DFT results

cubic C4 Nb1 Ta3 (space group Pm-3m, #221) | r²SCAN | V/N 11.1 Å³/atom
orthorhombic Ag1 K1 Se4 Tb2 (space group Cmcm, #63) | r2SCAN+rVV10 | V/N 26.4 Å³/atom
tetragonal Li1 O3 Sc2 (space group I4/mmm, #139) | r²SCAN | V/N 10.2 Å³/atom
chernovite (yttrium arsenate) | r²SCAN | V/N 13.1 Å³/atom [experiment: volume 12.40 Å³/atom (diffraction)]
orthorhombic Cu1 Lu1 Ni2 Zn2 (space group Cmmm, #65) | r²SCAN | V/N 14.3 Å³/atom
CuBe3AlO5 (space group R3m) | r²SCAN | V/N 8.0 Å³/atom
CaLaSiI3 (space group P-3m1) | r²SCAN | V/N 36.7 Å³/atom
cubic zinc hexafluorogermanate (ZnGeF6) (space group Fm-3m, #225) | r²SCAN | V/N 13.8 Å³/atom
monoclinic Mo1 Zr5 (space group C2/m, #12) | r²SCAN | V/N 21.7 Å³/atom
tetragonal Al1 Re1 Ru1 (space group P4mm, #99) | r²SCAN | V/N 13.8 Å³/atom
monoclinic Pt1 Se4 Sn1 (space group P2/c, #13) | HSE06+D3 | V/N 22.5 Å³/atom
orthorhombic H3 Rh1 (space group Cmcm, #63) | r2SCAN+rVV10 | V/N 6.9 Å³/atom
cubic Hg4 Pt1 (space group Im-3m, #229) | r²SCAN | V/N 24.8 Å³/atom [experiment: volume 23.83 Å³/atom (diffraction)]
orthorhombic Fe1 O8 Sb1 Sn2 (space group Immm, #71) | r2SCAN+U | V/N 11.6 Å³/atom
BiAsO3 (space group P21/m) | HSE | V/N 15.2 Å³/atom
triclinic Be4 Fe3 O24 Si6 Zn5 (space group P1, #1) | r2SCAN+U | V/N 11.2 Å³/atom
monoclinic Bi3 Cl16 Li3 Pb1 Zn1 (space group P2, #3) | r2SCAN+rVV10 | V/N 25.4 Å³/atom
tetragonal Ir1 Pt2 (space group P4/nmm, #129) | r2SCAN+rVV10 | V/N 14.8 Å³/atom
B2O3 (space group Aea2) | r²SCAN | V/N 7.3 Å³/atom [experiment: B2O3 (P3121): volume 9.05 Å³/atom (diffraction)]
triclinic B2 La1 Lu1 O6 (space group P-1, #2) | r²SCAN | V/N 11.9 Å³/atom
tetragonal Ga2 Se5 (space group I4/m, #87) | r2SCAN+rVV10 | V/N 24.3 Å³/atom
cubic Ge1 O6 Sr2 Zr1 (space group Fm-3m, #225) | PBE0 | V/N 12.4 Å³/atom
Ag2GaAlSe4 (space group I-4) | r2SCAN+rVV10 | V/N 24.4 Å³/atom
MgIrIn (space group P42/mnm) | r²SCAN | V/N 20.6 Å³/atom
hexagonal B6 Mg2 Ti1 (space group P6/mmm, #191) | r²SCAN | V/N 9.2 Å³/atom
tetragonal Al3 Mn1 Ni2 (space group P4/mmm, #123) | r²SCAN | V/N 12.4 Å³/atom
NaPd3Se4 (space group Pm-3n) | r²SCAN | V/N 21.0 Å³/atom
LiNiPO4 (space group Imma) | r2SCAN+U | V/N 8.8 Å³/atom [experiment: LiNiPO4 (Pnma): volume 9.81 Å³/atom (diffraction)]
tetragonal PWO (PbWO4) (space group I41/amd, #141) | r²SCAN | V/N 17.3 Å³/atom [experiment: PbWO4 (I41/a): volume 14.89 Å³/atom (diffraction)]
hexagonal Al1 Li2 Nb1 O4 (space group P63/mmc, #194) | r²SCAN | V/N 8.8 Å³/atom
AuGe (space group Cmmm), no spin | r²SCAN | V/N 20.2 Å³/atom
trigonal I2 La4 Te3 (space group P-3m1, #164) | vdW-DF-cx | V/N 35.6 Å³/atom